r²SCAN predicts that lanthanum tantalate (#36) has a m_e* of 1.52 mₑ.

mTASK gives monoclinic benzene (C6H6) (under biaxial strain of -3% in the (001) plane) (remark: doubtful) a directionally averaged hole effective mass (harmonic mean) of 2.757 mₑ.

r²SCAN predicts that Nb2 Se3 (#11) (under biaxial strain of +1.2% in the (100) plane) has a density of states within about 0.2 eV of the Fermi energy of 0.475 states/eV per atom, an E_strain of 2.692 meV per atom and a half-trace of the in-plane stress tensor (compression negative) of 1.714 GPa.

HSE06+D3 predicts that C14H14N4O6 (#2) (under 2 GPa) has an average volume per atom of 8.2 Å³/atom. In the lab, C14H14N4O6 (P-1) at ambient pressure shows a volume of 9.58 Å³/atom (150 K, diffraction).

optB88-vdW gives In4 Ir1 (#229) (at the lattice parameters of FeIn4) a density of states within about 0.2 eV of the Fermi energy of 0.789 states/eV per atom.

r²SCAN predicts that Zr2V2C3N (R-3m) has an average volume per atom of 10.7 Å³/atom.

r2SCAN+rVV10 predicts that Nb1 Pt1 Sn1 Te6 (#146) has a density of states within about 0.2 eV of the Fermi energy of 0.436 states/eV per atom.

DFT-LDA predicts that Se7 Sn2 Te1 Zr2 (#6) has a density of states within about 0.4 eV of the Fermi energy of 0.320 states/eV per atom.

PET-OMAD-S (machine-learned potential) gives Al7 Mo6 (#166) (+1% strain applied along the [0001] axis) an average volume per atom of 14.7 Å³/atom.

GGA-PBEsol predicts that Al1 Co1 Nb1 Ni1 (#215) has a spin polarisation near the Fermi level of -20.58 %, a maximum spin magnetic moment on a single atom of 1.157 μB and a configurational energy (F-43m ordering taken as zero) of -13.70 meV per atom.

PET-OMAD-S+D3(BJ) (machine-learned potential) gives bismuth selenobromide (#186) a formation enthalpy of -0.66 eV per atom.

rigid-ion Morse (force field) gives Ge1 O6 Si2 (#21) ((001) biaxial strain, ε_∥ = +1.6%, ε_⊥ = 0) an E_strain of 6.254 meV per atom and a half-trace of the in-plane stress tensor (compression negative) of 4.099 GPa.

DFT-LDA gives Lu1 Mg6 Y1 (#123) (remark: doubtful: it includes the strain energy of another functional's geometry) a formation enthalpy of -0.03 eV per atom.

PET-OMat-S (machine-learned potential) predicts that Al3 Ga1 In1 Sb5 (#160) has an average volume per atom of 31.4 Å³/atom.

B1WC predicts that C5H6O2 (#14) (under 4.5 GPa) has a calculated direct band gap of 3.746 eV.

BEEF-vdW gives TiAlO3 (Pnma) (+4.5% biaxial strain in the (001) plane) a density of states within about 0.4 eV of the Fermi energy of 0.348 states/eV per atom, a spin polarisation near the Fermi level of 99.36 %, a maximum spin magnetic moment on a single atom of 0.928 μB, an E_strain of 39.11 meV per atom and a half-trace of the in-plane stress tensor (compression negative) of 13.46 GPa.